DFT results

Task: estimate the DFT (PBEsol) result for wurtzite zinc telluride.
Answer: mean lattice thermal conductivity at 300 K 17.54 W/(m K), lattice thermal conductivity across the c axis at 300 K 17.37 W/(m K), lattice thermal conductivity along the c axis at 300 K 17.88 W/(m K) and mean lattice thermal conductivity at 300 K with a single isotope of each element 18.18 W/(m K)
Experimentally, ZnTe (F-43m) has a thermal conductivity of 0.18 W/(cm K) (300 K, lattice part). Experimentally, ZnTe (cubic, F-43m) has a thermal conductivity of 0.18 W/(cm K) (300 K).

Task: estimate the DFT (PBEsol) result for MgCdHg2Se4 (I-42m) (remark: doubtful: two programs disagree under PBEsol).
Answer: mean lattice thermal conductivity at 300 K 1.157 W/(m K), lattice thermal conductivity across the c axis at 300 K 1.283 W/(m K), lattice thermal conductivity along the c axis at 300 K 0.906 W/(m K) and mean lattice thermal conductivity at 300 K with a single isotope of each element 1.164 W/(m K)

Q: What does PET-OMat-S+D3(BJ) (machine-learned potential) give for ordered InP0.75As0.25 (P-43m)?
A: The mean lattice thermal conductivity at 300 K is 37.84 W/(m K) and the mean lattice thermal conductivity at 300 K with a single isotope of each element is 38.01 W/(m K).

Q: What does PET-MAD-S 1.6 (machine-learned potential) give for KRb2Nb3O9 (P3m1)?
A: The mean lattice thermal conductivity at 300 K is 6.191 W/(m K), the lattice thermal conductivity across the c axis at 300 K is 6.623 W/(m K), the lattice thermal conductivity along the c axis at 300 K is 5.325 W/(m K) and the mean lattice thermal conductivity at 300 K with a single isotope of each element is 6.214 W/(m K).

Q: What does PET-OMAD-S (machine-learned potential) give for Ge5Si (I-4m2)?
A: The mean lattice thermal conductivity at 300 K is 31.86 W/(m K), the lattice thermal conductivity across the c axis at 300 K is 35.50 W/(m K), the lattice thermal conductivity along the c axis at 300 K is 24.58 W/(m K) and the mean lattice thermal conductivity at 300 K with a single isotope of each element is 35.00 W/(m K).

Task: estimate the PET-OMAD-S+D3(BJ) (machine-learned potential) result for ordered Ge0.5Si0.5C (P-6m2).
Answer: mean lattice thermal conductivity at 300 K 41.76 W/(m K), lattice thermal conductivity across the c axis at 300 K 61.04 W/(m K), lattice thermal conductivity along the c axis at 300 K 3.221 W/(m K) and mean lattice thermal conductivity at 300 K with a single isotope of each element 44.35 W/(m K)

Q: What does PET-OMAD-S (machine-learned potential) give for ordered MgS0.5Se0.5 (R-3m) (under an applied pressure of 5 GPa)?
A: The mean lattice thermal conductivity at 300 K is 8.822 W/(m K), the lattice thermal conductivity across the c axis at 300 K is 8.352 W/(m K), the lattice thermal conductivity along the c axis at 300 K is 9.762 W/(m K) and the mean lattice thermal conductivity at 300 K with a single isotope of each element is 9.200 W/(m K).

Q: What does DFT (PBEsol) give for Hf3ZrO8 (P-4m2) (-0.75% biaxial strain in the (100) plane) (remark: doubtful)?
A: The mean lattice thermal conductivity at 300 K is 3.684 W/(m K), the lattice thermal conductivity across the c axis at 300 K is 4.065 W/(m K), the lattice thermal conductivity along the c axis at 300 K is 2.923 W/(m K) and the mean lattice thermal conductivity at 300 K with a single isotope of each element is 3.688 W/(m K).

Q: What does PET-OMAD-S (machine-learned potential) give for Bi2O2Se (I4/mmm) (at 2.5 GPa)?
A: The mean lattice thermal conductivity at 300 K is 3.594 W/(m K), the lattice thermal conductivity across the c axis at 300 K is 4.340 W/(m K), the lattice thermal conductivity along the c axis at 300 K is 2.102 W/(m K) and the mean lattice thermal conductivity at 300 K with a single isotope of each element is 3.636 W/(m K).
In the lab, Bi2O2Se (I4/mmm) at ambient pressure shows a thermal conductivity of 1 W/(m K) (polycrystal, 295 K, measured total). In the lab, Bi2O2Se (I4/mmm) at ambient pressure shows a thermal conductivity of 1.74 W/(m K) (single crystal, in the basal plane, 300 K, frequency-domain thermoreflectance) and a thermal conductivity of 0.92 W/(m K) (single crystal, along c, 300 K, frequency-domain thermoreflectance).

Task: estimate the PET-OMAD-S (machine-learned potential) result for Ga3AsSb2 (P-4m2).
Answer: mean lattice thermal conductivity at 300 K 15.41 W/(m K), lattice thermal conductivity across the c axis at 300 K 16.49 W/(m K), lattice thermal conductivity along the c axis at 300 K 13.26 W/(m K) and mean lattice thermal conductivity at 300 K with a single isotope of each element 15.66 W/(m K)

Q: What does PET-OMat-S (machine-learned potential) give for ilmenite sodium niobate?
A: The mean lattice thermal conductivity at 300 K is 3.832 W/(m K), the lattice thermal conductivity across the c axis at 300 K is 4.751 W/(m K), the lattice thermal conductivity along the c axis at 300 K is 1.995 W/(m K) and the mean lattice thermal conductivity at 300 K with a single isotope of each element is 3.833 W/(m K).

Task: estimate the PET-OMAD-S (machine-learned potential) result for HfSiO4 (I41/amd).
Answer: mean lattice thermal conductivity at 300 K 19.58 W/(m K), lattice thermal conductivity across the c axis at 300 K 18.12 W/(m K), lattice thermal conductivity along the c axis at 300 K 22.50 W/(m K) and mean lattice thermal conductivity at 300 K with a single isotope of each element 19.72 W/(m K)
Experimentally, it has a thermal conductivity of 11 W/(m K) (polycrystal, 295 K).

Q: What does PET-OMat-S+D3(BJ) (machine-learned potential) give for ordered Ga0.8Al0.2N (I-4m2)?
A: The mean lattice thermal conductivity at 300 K is 111.2 W/(m K), the lattice thermal conductivity across the c axis at 300 K is 128.3 W/(m K) and the mean lattice thermal conductivity at 300 K with a single isotope of each element is 125.5 W/(m K).

Task: estimate the PET-MAD-S 1.6 (machine-learned potential) result for wurtzite BeS (P63mc).
Answer: mean lattice thermal conductivity at 300 K 127.3 W/(m K), lattice thermal conductivity across the c axis at 300 K 131.9 W/(m K), lattice thermal conductivity along the c axis at 300 K 117.9 W/(m K) and mean lattice thermal conductivity at 300 K with a single isotope of each element 136.2 W/(m K)

Task: estimate the r2SCAN meta-GGA result for Sc2GaCu3O6 (C2/m).
Answer: mean lattice thermal conductivity at 300 K 16.91 W/(m K) and mean lattice thermal conductivity at 300 K with a single isotope of each element 17.10 W/(m K)

Task: estimate the PET-OMAD-S (machine-learned potential) result for kesterite-type CZTSe (under an applied pressure of 6 GPa).
Answer: mean lattice thermal conductivity at 300 K 4.477 W/(m K), lattice thermal conductivity across the c axis at 300 K 4.458 W/(m K), lattice thermal conductivity along the c axis at 300 K 4.515 W/(m K) and mean lattice thermal conductivity at 300 K with a single isotope of each element 4.540 W/(m K)
When Cu2ZnSnSe4 (I-4) is measured, the thermal conductivity is 3.75 W/(m K) (at slightly above 300 K, on a pressed powder). When Cu2ZnSnSe4 (I-4) at ambient pressure is measured, the thermal conductivity is 3.2 W/(m K).

Task: estimate the PET-OMat-S (machine-learned potential) result for ordered AlP0.8As0.2 (I-4m2) (under an applied pressure of 1 GPa).
Answer: mean lattice thermal conductivity at 300 K 43.36 W/(m K), lattice thermal conductivity across the c axis at 300 K 51.64 W/(m K) and mean lattice thermal conductivity at 300 K with a single isotope of each element 43.36 W/(m K)

Q: What does DFT (PBEsol) give for GaBN2 (Pmc21)?
A: The mean lattice thermal conductivity at 300 K is 74.56 W/(m K) and the mean lattice thermal conductivity at 300 K with a single isotope of each element is 79.88 W/(m K).

Task: estimate the PET-MAD-S 1.6 (machine-learned potential) result for Zn2SnGeP4 (I-4).
Answer: mean lattice thermal conductivity at 300 K 30.48 W/(m K), lattice thermal conductivity across the c axis at 300 K 30.99 W/(m K), lattice thermal conductivity along the c axis at 300 K 29.44 W/(m K) and mean lattice thermal conductivity at 300 K with a single isotope of each element 33.69 W/(m K)

Q: What does PET-OMat-S (machine-learned potential) give for zinc sulphide (ZnS) (P42/mnm)?
A: The mean lattice thermal conductivity at 300 K is 14.32 W/(m K), the lattice thermal conductivity across the c axis at 300 K is 12.78 W/(m K), the lattice thermal conductivity along the c axis at 300 K is 17.40 W/(m K) and the mean lattice thermal conductivity at 300 K with a single isotope of each element is 14.96 W/(m K).
In the lab, ZnS (phase not stated) shows a thermal conductivity of 27 W/(m K) (grade ZnS(m)). In the lab, ZnS (wurtzite, P63mc) shows a thermal conductivity of 27 W/(m K) (in the basal plane). In the lab, ZnS (zincblende, F-43m) shows a thermal conductivity of 0.264 W/(cm K) (273 K).

Q: What does PET-OMAD-S (machine-learned potential) give for lithium metaplumbate (Li2PbO3) (C2/c)?
A: The mean lattice thermal conductivity at 300 K is 4.800 W/(m K) and the mean lattice thermal conductivity at 300 K with a single isotope of each element is 4.816 W/(m K).

Task: estimate the PET-MAD-S 1.6 (machine-learned potential) result for GaAl2P3 (Cmc21).
Answer: mean lattice thermal conductivity at 300 K 43.08 W/(m K) and mean lattice thermal conductivity at 300 K with a single isotope of each element 43.92 W/(m K)

Q: What does PET-OMAD-S (machine-learned potential) give for MgBeSe2 (P-4m2)?
A: The mean lattice thermal conductivity at 300 K is 23.41 W/(m K), the lattice thermal conductivity across the c axis at 300 K is 26.30 W/(m K), the lattice thermal conductivity along the c axis at 300 K is 17.64 W/(m K) and the mean lattice thermal conductivity at 300 K with a single isotope of each element is 26.03 W/(m K).

Task: estimate the PET-OMat-S (machine-learned potential) result for LiNbO3-type magnesium metasilicate (under an applied pressure of 6 GPa).
Answer: mean lattice thermal conductivity at 300 K 18.79 W/(m K), lattice thermal conductivity across the c axis at 300 K 19.23 W/(m K), lattice thermal conductivity along the c axis at 300 K 17.90 W/(m K) and mean lattice thermal conductivity at 300 K with a single isotope of each element 19.09 W/(m K)
As measured, MgSiO3 (enstatite, Pbca) at ambient pressure has a thermal conductivity of 4.34 W/(m K) (293 K) and a thermal conductivity of 4.5 W/(m K) (298 K, average of literature measurements, mostly 20-35 C).